crystal; space group; system; observed; theory; remark; calculated lowest direct bandgap [eV]
gallium niobate; Cmmm; under biaxial strain of +1% in the (001) plane; -; HSE06@PBE; -; 3.447
zinc blende lead telluride; -; -; PbTe (rocksalt, Fm-3m): smallest direct gap = 0.32 eV (300 K); PBEsol; -; 1.151
BST50; I4mm; under biaxial strain of +1% in the (100) plane; BaSrTi2O6 (alloy, Pm-3m): smallest direct gap = 3.96 eV (film, optical transmittance); optB88-vdW; -; 1.806
tantalum nitride; I41md; -; -; PBE; -; 0.853
Mg4HfSnO8; P2/m; -; -; PBE0@PBE; -; 6.043
ordered Sc0.5Al0.5N; P4/mmm; -; -; PBE+D2; -; 0.739
Ga2AlAs3; Imm2; [010] axis strained uniaxially by +0.8%; -; HSE06@PBE; -; 1.561
cubic SrHfO3; Pm-3m; at 2 GPa; SrHfO3 (Pnma): band gap = 6.1 eV (film, spectroscopic ellipsometry); HSE06@PBE; -; 5.861
GeSb2Se2Te2; R3m; (0001) plane strained biaxially by +1.6%, remaining dimensions unchanged; -; rev-vdW-DF2; doubtful: the gap is so narrow that the bands may be crossed or inverted; 0.115
alpha-cesium chloride; Pm-3m; under biaxial strain of +1.5% in the (001) plane; unstrained CsCl (Pm-3m): band gap = 8.3 eV; GW (G₀W₀@PBE); -; 7.332
ordered In0.5Ga1.5O3; Cm; (100) plane strained biaxially by -2.4%, remaining dimensions unchanged; In0.5Ga1.5O3 (alloy, monoclinic beta-Ga2O3 type (dominant), C2/m): band gap = 4.55 eV (film); HSE06@PBE; -; 3.510
La2YLuO6; Pm; [001] axis strained uniaxially by -2%; -; PBE0@PBE; -; 6.794
sodium nitrate; R32; +2.25% shear, axes [1-100] and [0001]; -; GW (G₀W₀@PBE); -; 7.827
rock salt cadmium sulphide; Fm-3m; -; CdS (P63mc): band gap = 2.4 eV (bulk); B3LYP; -; 2.956
Pb2SeTe; Pmn21; -; PbSe0.5Te0.5 (alloy, Fm-3m): band gap = 0.3 eV (300 K, optical gap); HSE06; -; 0.897
Hf2TiS6; C2/m; -2% biaxial strain in the (001) plane; -; PBE+D3(BJ); -; 0.388
Sr2NbInO6; Fm-3m; at 4.5 GPa; -; PBE; -; 3.763
Ga6PAs5; Cm; -; -; r2SCAN+D3(BJ); -; 1.135
PtTe2; -; sheet, +1% biaxial strain in its plane; -; PBE; -; 1.018
AlB3N4; Imm2; -; -; LDA; -; 2.789
HfZrTi2O8; P422; -; -; HSE06; -; 4.673
thallium arsenic selenide; R3m; -; band gap = 1.3 eV; B3PW91; -; 1.192
NaPSeTe; P3m1; at a pressure of 1.5 GPa; -; HSE06@PBE; -; 0.275
ordered Ga0.75Al0.25P; Pmm2; -; -; PBE0@PBE; -; 2.913
Hg2Zn2S3Se; P3m1; -; -; LDA; doubtful: the gap is so narrow that the bands may be crossed or inverted; 0.026
Pb2SiSe4; P21/c; under biaxial strain of +0.75% in the (001) plane; -; HSE06@PBE; -; 2.110
stishovite (silica); -; -; optical gap = 8.75 eV (single crystal, 290 K, optical absorption threshold); PBEsol0; -; 7.933
LAO; Imma; -; LaAlO3 (perovskite, R-3c): band gap = 5.6 eV; mBJ; -; 4.378
Ge2Si; P3m1; -; -; HSE06; -; 1.213
ordered Mg0.5Zn0.5O; P-4m2; +3% shear, axes [100] and [001]; Mg0.5Zn0.5O (alloy, P63mc): band gap = 4.5 eV (film); GW (G₀W₀@PBE); -; 3.553
BiScSTe2; R3m; -; -; HSE06; -; 0.945
Ge2SiN4; P21/m; [001] axis strained uniaxially by +2%; -; PBE0@PBE; -; 4.785